Computed values

r2SCAN meta-GGA predicts that Ca3Ni4Ge4N3 (space group I4/mmm) has a bulk modulus K of 120 GPa.
r2SCAN meta-GGA gives monoclinic Pb$_{5}$Zr$_{2}$Ti$_{3}$O$_{15}$ (PZT 40/60) (space group Cm, #8) a bulk modulus K of 94 GPa.
r²SCAN+rVV10 gives Hg2ZnSe3 (space group Cc) a bulk modulus K of 58 GPa.
r2SCAN meta-GGA predicts that hexagonal Al$_{3}$IrSc$_{3}$Si$_{2}$ (space group P-62m, #189) has a bulk modulus K of 120 GPa.
r²SCAN+rVV10 gives orthorhombic VWZr (space group Imma, #74) a bulk modulus K of 183 GPa.
r2SCAN meta-GGA predicts that MgCdGe (space group P-62m) has a bulk modulus K of 61 GPa.
r2SCAN meta-GGA gives orthorhombic CsSCN (caesium thiocyanate) (space group Pnma, #62) a bulk modulus K of 13 GPa. In the lab, it shows a bulk modulus of 13.2 GPa (adiabatic).
r²SCAN+rVV10 gives tetragonal Bi$_{4}$Sm$_{5}$Te (space group I4/m, #87) a bulk modulus K of 61 GPa.
r2SCAN meta-GGA predicts that CuBe8Al7Si8N24 (space group P1) has a bulk modulus K of 221 GPa.
r²SCAN+U predicts that Ca3Co2V3O12 (space group C2/c) has a bulk modulus K of 119 GPa.
r2SCAN meta-GGA predicts that orthorhombic AlH$_{5}$Mg (space group C222$_{1}$, #20) has a bulk modulus K of 51 GPa.
r2SCAN meta-GGA gives Li2BrCl (space group P4/mmm) a bulk modulus K of 31 GPa.
r2SCAN meta-GGA gives orthorhombic N$_{4}$NiTi$_{6}$ (space group Cmcm, #63) a bulk modulus K of 237 GPa.
r²SCAN+rVV10 gives orthorhombic Co$_{2}$In$_{4}$Sc$_{5}$ (space group Pbam, #55) a bulk modulus K of 86 GPa.
r²SCAN+U predicts that Ca2CoMoO6 (space group C2/m) has a bulk modulus K of 153 GPa.
r2SCAN meta-GGA predicts that monoclinic O$_{8}$Ta$_{2}$Zn$_{3}$ (space group C2/c, #15) has a bulk modulus K of 132 GPa.
r2SCAN meta-GGA predicts that Mg8Pd40Sb7P (space group I4/mmm) has a bulk modulus K of 142 GPa.
DFT (PBEsol) gives A15 Mo3Si (space group Pm-3n) a bulk modulus K of 269 GPa.
r2SCAN meta-GGA predicts that Cu2SiSe3 (space group Cc) has a bulk modulus K of 72 GPa.
DFT (PBEsol) gives cubic Pt$_{6}$SbZn (space group Fm-3m, #225) a bulk modulus K of 234 GPa.
r²SCAN+rVV10 gives triclinic As$_{8}$FeHg$_{7}$P$_{8}$ (space group P1, #1) a bulk modulus K of 37 GPa.
r2SCAN meta-GGA gives cubic GaN$_{8}$Zr$_{7}$ (space group Fm-3m, #225) a bulk modulus K of 250 GPa.
r²SCAN+rVV10 gives monoclinic Cd$_{3}$Se$_{4}$TeZn$_{2}$ (space group Cm, #8) a bulk modulus K of 56 GPa.
r²SCAN+rVV10 predicts that Y3MgIn2 (space group Cmmm) has a bulk modulus K of 59 GPa.
r2SCAN meta-GGA predicts that tetragonal Fe$_{8}$Ni (space group I4/mmm, #139) has a bulk modulus K of 185 GPa.
r2SCAN meta-GGA predicts that Hf3Ru3GeAs2 (space group P-62m) has a bulk modulus K of 210 GPa.
r²SCAN+rVV10 gives orthorhombic K$_{3}$Se$_{2}$TaTe$_{2}$ (space group Pnma, #62) a bulk modulus K of 16 GPa.
r²SCAN+U gives monoclinic In$_{3}$MoO$_{7}$ (space group P2$_{1}$, #4) a bulk modulus K of 160 GPa.
r2SCAN meta-GGA predicts that orthorhombic AgAs$_{2}$Sm (space group Pnma, #62) has a bulk modulus K of 83 GPa.
r²SCAN+U predicts that trigonal K$_{3}$O$_{8}$V$_{3}$ (space group P-3m1, #164) has a bulk modulus K of 60 GPa.
r2SCAN meta-GGA predicts that orthorhombic GaPSZn (space group Pmn2$_{1}$, #31) has a bulk modulus K of 82 GPa.
r2SCAN meta-GGA predicts that monoclinic Mn$_{6}$O$_{19}$Sr$_{7}$ (space group C2/m, #12) has a bulk modulus K of 119 GPa.